{"formula": "In2TeSe", "sg": "R3m", "case": "sheet, 1 layer", "xc": "PBE+D3(BJ)", "mean distance to the nearest neighbour [Å]": 2.755, "height between the outermost atoms [Å]": 5.491, "lattice constant a [Å]": 4.173}
{"formula": "MgGeO3 (magnesium metagermanate)", "sg": "C2/m, #12", "measured": "MgGeO3 (Pbca): optical gap 5.68 eV (polycrystal, 295 K, diffuse reflectance)", "xc": "r²SCAN", "calculated band gap [eV]": 3.39}
{"formula": "CaC2-type lanthanum dicarbide", "case": "neutral O interstitial (O_i), 24-atom cell, C-rich", "xc": "r²SCAN", "formation energy [eV]": -3.02}
{"formula": "Nd2O2Te (neodymium oxytelluride)", "sg": "I4/mmm, #139", "case": "(101) surface plane, 3.8 Å film", "xc": "PBEsol", "electron affinity [eV]": 2.98}
{"formula": "TiMoS2Te2", "sg": "P3m1, #156", "case": "Cl-for-S substitution (Cl_S) (next to 3 Mo), 1 in 8", "xc": "r2SCAN+D3(BJ)", "substitution energy [eV]": 0.49}
{"formula": "VNbSe4", "sg": "P2_1/c, #14", "xc": "PBEsol", "volume [Å³/atom]": 19.9}
{"formula": "t-zirconium oxide(100) slab", "case": "5.4 Å film", "xc": "PBEsol", "mean distance to the nearest neighbour [Å]": 2.060, "distance between the film's outermost nuclei [Å]": 3.812, "shortest distance between two atoms [Å]": 2.037}
{"formula": "Sb2Ge3O9", "sg": "P6_3/m, #176", "case": "freestanding sheet, 2 layers", "xc": "r2SCAN+D3(BJ)", "cleavage energy [J/m2]": 0.70}
{"formula": "CdZnSe2(11-20) slab", "sg": "P3m1, #156", "case": "8.4 Å film", "xc": "PET-OMAD-S (machine-learned potential)", "surface energy [J/m2]": 0.28}
{"formula": "B1 cadmium(II) oxide", "measured": "volume 12.95 Å³/atom (diffraction)", "xc": "PBE+D3(BJ)", "volume [Å³/atom]": 13.3}
{"formula": "Na2CoAlO4", "sg": "C2/m, #12", "xc": "PBEsol0", "calculated band gap [eV]": 5.10}
{"formula": "ZrTi2O", "sg": "Cmmm", "case": "(100) surface, 11.7 Å film", "xc": "r²SCAN", "work function [eV]": 3.93}
{"formula": "VPt3(111) slab", "sg": "Pm-3m, #221", "case": "13.6 Å film", "xc": "PBEsol", "density of states within about 0.2 eV of the Fermi level [states/eV per atom]": 1.200, "spin polarisation near the Fermi level [%]": 64.08, "largest spin moment on one atom [μB]": 1.402}
{"formula": "GaAl2", "case": "(001) film, about 9 Å thick ({111} on the underlying cubic axes), with Sn for the outermost Al", "xc": "WC", "density of states within about 0.2 eV of the Fermi level [states/eV per atom]": 0.514}
{"formula": "In3Al3AsP2Bi3", "sg": "Cm", "xc": "PBE", "volume [Å³/atom]": 30.2}
{"formula": "stishovite (silicon dioxide)", "case": "(001) surface plane, 4.0 Å film", "measured": "SiO2 (amorphous): mean surface energy 0.26 J/m² (296 K, total surface energy, anhydrous, heat of solution)", "xc": "SevenNet-l3i5 (machine-learned potential)", "surface energy [J/m2]": 2.77}